DFT results

- Hf$_{3}$Ni$_{3}$Sb$_{4}$ in I$\bar{4}$3d: PBE unit-cell parameter a 9.082 Å [experimental value: a = 9.016 Å (Guinier powder X-ray diffraction)]
- AlB$_{5}$GaInN$_{8}$ in Pm, -0.75% biaxial strain in the (001) plane: PBEsol longest N bond length in the first coordination shell 1.896 Å, strain perpendicular to the (001) plane 0.821 %
- PbS$_{5}$Sn$_{4}$ in I4/mmm, +0.8% biaxial strain in the (001) plane: PBEsol strain perpendicular to the (001) plane -0.163 %
- Na2CoO2 in C2/c: PBE+U unit-cell parameter a 12.40 Å, unit-cell parameter b 11.93 Å, c-axis length 6.050 Å, angle β between the conventional lattice vectors a and c 118.5 °
- As$_{2}$Ga$_{3}$P in I$\bar{4}$m2: LDA volume 21.3 Å³/atom
- GeSe, sheet, +1% biaxial strain in its plane: PBEsol EA 3.50 eV
- Mn2CoAuSb2 in R3m: PBE formation energy from the elements -0.03 eV/atom
- TiO2 in Fd-3m: CHGNet 0.3.0 (machine-learned potential) volume 12.6 Å³/atom [experimental value: TiO2 (P42/mnm): volume 10.39 Å³/atom (diffraction)]